| formula | space group | system | functional | remark | result | experiment |
|---|---|---|---|---|---|---|
| V3WSi2C6 | P3m1, No. 156 | P3m1 chemical order, 0% hetero-pairs | PBEsol | doubtful: the average over energy may be far from the value at the Fermi level itself, and can even change the other way | density of states N(E) averaged over approximately EF ± 0.4 eV 0.527 states/eV per atom | - |
| zinc pyrophosphate | P2_1/c, No. 14 | - | r2SCAN+D3(BJ)-ATM | - | electron effective mass 0.43 m_e | - |
| Mn2Fe3Co2Pt | C2/m, No. 12 | - | vdW-DF2 | - | density of states N(E) averaged over approximately EF ± 0.2 eV 0.830 states/eV per atom; spin polarisation of the electronic states near the Fermi level 5.85 %; largest single-site spin moment (m_max) 2.899 μB | - |
| FePt2Pd | Pmmm, No. 47 | - | vdW-DF-cx | - | magnetic moment per atom 0.94 μB/atom | - |
| PbSnS2 | Amm2, No. 38 | under biaxial strain of +1% in the (001) plane, other dimensions fixed | LDA | - | electron effective mass 0.20 m_e | - |
| MnPd5 | Amm2, No. 38 | - | HSE06 | - | calculated VBM–CBM gap 0.00 eV | - |
| Ti2CrIr2CuGa2 | P-4m2, No. 115 | - | r2SCAN | doubtful: it includes the strain energy of another functional's geometry | E_f -0.61 eV/atom | - |
| CeCoGeH | P4/nmm, No. 129 | (110) biaxial strain, ε = -0.8% | r2SCAN | - | average volume per atom 14.5 A^3/atom | unstrained CeCoGeH (P4/nmm): volume = 15.78 Å³/atom (diffraction) |
| C8H6N2O2Se4 | P-1 | - | RS-DDH | - | calculated VBM–CBM gap 1.54 eV | - |
| MnPt9Au2 | P4/mmm | -1.5% biaxial strain in the (100) plane | r2SCAN+SOC | - | magnetic moment per atom 0.40 μB/atom | - |
| CaPtSb2 | P4/nmm | - | PBEsol | - | density of states N(E) averaged over approximately EF ± 0.2 eV 0.428 states/eV per atom | - |
| AuHg5 | P2_1/m, No. 11 | - | PBEsol | - | density of states N(E) averaged over approximately EF ± 0.4 eV 0.293 states/eV per atom | - |
| La4NiO8 | Cmmm | +1% uniaxial strain along [001] | r2SCAN | - | length of lattice vector a 5.288 Å; unit-cell parameter b 12.66 Å; cell length c 5.360 Å; D_calc 6.868 g/cc; avg. NN distance rNN 2.091 Å; minimum first-shell coordination distance d_min of Ni 1.829 Å | - |
| CS14 | R-3m, No. 166 | - | PET-OMat-S+D3(BJ) (machine-learned potential) | - | average volume per atom 25.0 A^3/atom | volume = 25.30 Å³/atom (diffraction) |
| Bi2AsSeCl | I-4m2, No. 119 | - | LDA | without LO-TO splitting | highest optical phonon frequency at Γ 221 cm⁻¹ | - |
| Co2Au2CuSb | P-6m2 | - | SevenNet-l3i5 (machine-learned potential) | without LO-TO splitting | highest optical phonon frequency at Γ 201 cm⁻¹ | - |
| Ti2IrPtCu2Al2 | P-4m2 | - | PET-OMat-S (machine-learned potential) | - | average volume per atom 14.4 A^3/atom | - |
| Hf4MnCu | P4/mmm, No. 123 | - | PBEsol | - | density of states N(E) averaged over approximately EF ± 0.2 eV 1.315 states/eV per atom; spin polarisation of the electronic states near the Fermi level -16.57 %; largest single-site spin moment (m_max) 0.292 μB | - |
| WHf4C5 | R3m | - | PET-OMAD-S (machine-learned potential) | without LO-TO splitting | highest optical phonon frequency at Γ 761 cm⁻¹ | - |
| ordered Mg0.5Hg0.5Te | Pmn2_1, No. 31 | - | rSCAN | - | calculated minimum vertical band gap 0.932 eV | - |
| Zn3Sn5 | Pmmm, No. 47 | - | LDA | - | average volume per atom 21.7 A^3/atom | - |
| Ge2HfCl7F | Cm | - | r2SCAN+rVV10 | - | D_calc 3.526 g/cc; avg. NN distance rNN 2.309 Å; length of lattice vector a 11.18 Å; unit-cell parameter b 8.751 Å; cell length c 5.997 Å; lattice parameter β (conventional cell) 108.5 ° | - |
| aluminum tetraoxycarbide | Cmc2_1, No. 36 | uniaxially strained by +1.5% along [001] | PBEsol | doubtful | hole effective mass (harmonic mean over directions) 5.841 m_e | - |
| NbAu2Co | P4/mmm, No. 123 | keeping the NbIr2Co lattice | r2SCAN | - | calculated VBM–CBM gap 0.00 eV | - |
| NbAlF3 | Pm-3m, No. 221 | - | PET-MAD-S 1.6 (machine-learned potential) | - | E_f -1.68 eV/atom | - |
| Hg3Zn3S4Se2 | P3m1, No. 156 | - | LDA | doubtful: it includes the strain energy of another functional's geometry | E_f -0.45 eV/atom | - |
| Si2C3 | C2/m, No. 12 | - | GLLB-SC | - | hole effective mass (harmonic mean over directions) 0.415 m_e | - |
| NbV7B8 | C2 | +3% biaxial strain in the (001) plane | LAK | - | density of states N(E) averaged over approximately EF ± 0.4 eV 0.362 states/eV per atom | - |
| silica | Ia-3d, No. 230 | (111) biaxial strain, ε = +0.75% | DD-PBE0 | - | calculated VBM–CBM gap 10.62 eV | unstrained SiO2 (hexagonal, P3121): band gap = 8.9 eV (direct) |
| alpha-tin monosulfide | - | (001) biaxial strain, ε = +0.8% | LAK | - | calculated minimum vertical band gap 1.755 eV | unstrained SnS (orthorhombic, Pnma): smallest direct gap = 1.3 eV |
| ordered Mg0.2Hg0.8S | P3m1, No. 156 | uniaxially strained by -2% along [1-100] | HSE06 | - | calculated VBM–CBM gap 0.70 eV | - |
| TiSnPt2S8 | C2/m, No. 12 | uniaxially strained by +1.6% along [001] | PBEsol | - | electron effective mass 0.36 m_e | - |